Computed values

KLaTe2 (R-3m, rhombohedral)
functional: DFT (PBEsol)
mean atomic volume: 37.7 Å^3/atom
measured: volume 38.36 Å³/atom (diffraction)

Zr2Pt3Al (R-3m, rhombohedral)
functional: DFT (r2SCAN)
mean atomic volume: 17.1 Å^3/atom

NbTi2C2N (P3m1, trigonal)
functional: MACE-MPA-0 (machine-learned potential)
bulk modulus K: 287 GPa

AgCd2GaS4 (I-42m, tetragonal)
functional: DFT (LDA)
conduction-band effective mass: 0.10 m0

Zr2TiSSe5 (Cm, monoclinic), under 1 GPa pressure
functional: HSE06+D3(BJ)
calculated smallest direct gap: 0.656 eV

LiSbS (P2_1/m, monoclinic)
functional: DFT (PBEsol)
bulk modulus K: 31 GPa

InGa2AlAs4 (Pmm2, orthorhombic), biaxial ε∥ = +2.4%, (100) plane
functional: M08-HX
calculated smallest direct gap: 3.314 eV

ScIn2N3 (P-3m1, trigonal)
functional: SevenNet-0 (machine-learned potential)
lowest zone-center optical phonon frequency (negative if imaginary): 93.16 cm-1

BiSb3SeTe5 (R3m, rhombohedral)
functional: r2SCAN+D3(BJ)
remark: without LO-TO splitting
top zone-centre optical mode: 177 cm-1

Mg3Cd3Zn2O8 (P4mm)
functional: hybrid DFT (HSE06)
E_form: -1.71 eV/atom

TlRbSe (F-43m, cubic)
functional: DFT (LDA)
calculated smallest direct gap: 1.418 eV

CdHgZn2Se4 (Cm)
functional: DFT (r2SCAN)
calculated band-gap energy: 0.80 eV

Al2BiSbO8 (Immm, orthorhombic)
functional: DFT (LDA)
orientationally averaged effective hole mass (harmonic average): 1.246 m0
enthalpy of mixing ΔH_mix from the Cmmm end members AlBiO4 and AlSbO4: 5.941 meV atom⁻¹
frequency of the highest optical mode at Γ in the computed cell: 746.4 cm-1

SrPtGe3 (Fmm2, orthorhombic)
functional: SG4
mean atomic volume: 20.1 Å^3/atom

RbSc2Cl7 (Cmmm, orthorhombic), biaxial ε∥ = -3%, (001) plane
functional: r2SCAN+D3(BJ)
calculated band-gap energy: 2.79 eV

TiCo2Ge (I4/mmm, tetragonal)
functional: DFT (PBEsol)
magnetization M: 0.49 Bohr magnetons per atom
measured: TiCo2Ge (phase not stated): saturation moment per atom 0.485 μB (5 K, SQUID magnetometry)

VMoSe3Te (P3m1, trigonal), same cell size and shape as TaMoSe3Te
functional: optB88-vdW
near-Fermi-level density of states (DOS, window half-width ≈ 0.2 eV): 0.323 states/eV per atom
spin polarization near the Fermi level: -63.91 %
maximum spin magnetic moment on a single atom: 0.905 μB

TiPt2S2Se4 (Cm, monoclinic)
functional: HSE06+D3(BJ)
calculated smallest direct gap: 1.122 eV

MgBr2 (I-42d)
functional: DFT (r2SCAN)
remark: without LO-TO splitting
top zone-centre optical mode: 301 cm-1

HfMoZrCN2 (Cmcm, orthorhombic)
functional: DFT (r2SCAN)
average distance d_avg from Mo to the 6 nearest atoms: 2.265 angstrom

MoVC (I-42d, tetragonal)
functional: r2SCAN+SOC
near-Fermi-level density of states (DOS, window half-width ≈ 0.4 eV): 0.692 states/eV per atom

scheelite-type BaWO4 (I41/a), +1.2% shear strain between [110] and [001]
functional: DFT (r2SCAN)
calculated band-gap energy: 5.25 eV

MgAl2Se4 (I-42m)
functional: DFT (PBEsol)
E_form: -0.93 eV/atom

MgCdZn2S4 (I-4, tetragonal)
functional: r2SCAN+D3(BJ)
εs: 7.9

Rb2PbCd2Se4 (C2/m, monoclinic), uniaxial [010] strain of +2%
functional: PET-OMat-S+D3(BJ) (machine-learned potential)
mean atomic volume: 31.0 Å^3/atom

Y3Cu (P4/mmm)
functional: DFT (r2SCAN)
E_form: -0.08 eV/atom

Fe3Co2Ni (P2/m)
functional: DFT (PBEsol)
calculated band-gap energy: 0.00 eV

RbGaPH (P3m1, trigonal)
functional: PET-MAD-S 1.6 (machine-learned potential)
lowest zone-center optical phonon frequency (negative if imaginary): 88.61 cm-1

ZnTe (F-43m, cubic)
functional: WC
calculated band-gap energy: 1.10 eV
measured: band gap 2.3 eV (bulk)

Ti3Co6Ni2Pt (C2/m, monoclinic)
functional: DFT (r2SCAN)
remark: doubtful
calculated band-gap energy: 0.00 eV

MoTiCN (R3m, rhombohedral), under 7.5 GPa pressure
functional: DFT (r2SCAN)
remark: without LO-TO splitting
top zone-centre optical mode: 701 cm-1

GaCl (C2/m, monoclinic)
functional: HSE06+D3
remark: without LO-TO splitting
top zone-centre optical mode: 321 cm-1